Simulation summary

formula & symmetry & system & experimental value & functional & remark & theoretical smallest direct gap [eV] \\
\hline
FeNiB2 & P21/m & (010) surface, 7.5 Å film & - & PBEsol & doubtful: the gap is so narrow that the bands may be crossed or inverted & 0.189 \\
(10-10) wurtzite GaAs surface & - & t$_{film}$ = 17.5 Å & bulk GaAs (sphalerite, F-43m): band gap 1.43 eV (at Γ) & PBE0@PBE & - & 1.898 \\
GaAl2P2As & Imm2 & (010) surface, 3.9 Å film & - & HSE06@PBE & - & 2.874 \\
(10-10) wurtzite CdSe surface & - & t$_{film}$ = 14.9 Å & bulk CdSe (hexagonal, P63mc): band gap 1.74 eV & HSE06@PBE & - & 1.812 \\
(100) GaAl$_4$P$_5$ surface & I-4, #82 & t$_{film}$ = 13.0 Å & - & HSE06@PBE & - & 1.692 \\
(11-20) GaAlSb$_2$ surface & R3m, #160 & t$_{film}$ = 8.8 Å & - & PBE & - & 1.011 \\
CdI2-type HfS$_2$ & - & sheet, 3L & - & PBE0@PBE & - & 3.624 \\
Si3H & - & sheet, with Cl for the outermost H & - & WC & - & 1.412 \\
MgZnO2 & P4/mmm & (110) surface, 10.5 Å film & MgZnO2 (alloy, P63mc): band gap 4.5 eV (film) & HSE06@PBE & - & 4.535 \\
BaSrPI & R3m, #160 & - & - & GLLB-SC & - & 3.158 \\
BiSb & R3m & (11-20) surface, 11.2 Å film & - & LAK & - & 0.352 \\
(11-20) Al$_3$PAs$_2$ surface & P3m1, #156 & t$_{film}$ = 7.9 Å & - & PBE & - & 1.409 \\
wurtzite BeO & P6$_3$mc, #186 & - & band gap 10.6 eV & LDA & - & 7.569 \\
BaAgAs & P6$_3$/mmc, #194 & - & - & HSE06 & - & 0.647 \\
(110) β-Y$_2$Si$_2$O$_7$ surface & C2/m, #12 & t$_{film}$ = 5.4 Å & - & HSE06@PBE & - & 5.379 \\
(100) CaMgH$_4$ surface & P2$_1$/m, #11 & t$_{film}$ = 5.8 Å & - & HSE06+D3(BJ) & - & 4.410 \\